Calculated properties

Experimentally, Pb (Fm-3m) has a volume of 30.32 Å³/atom (diffraction). face-centered cubic Pb was studied in rVV10, where its volume equals 32.6 Å3/atom. When Nb2MgO6 (Pbcn) is measured, the formation enthalpy is -2576 kJ/mol, or -2.966 eV/atom (powder, DSC heat of reaction of MgO with Nb2O5). columbite-type Nb$_2$MgO$_6$ was studied in r2SCAN+D3, where its heat of formation equals -3.01 eV per atom.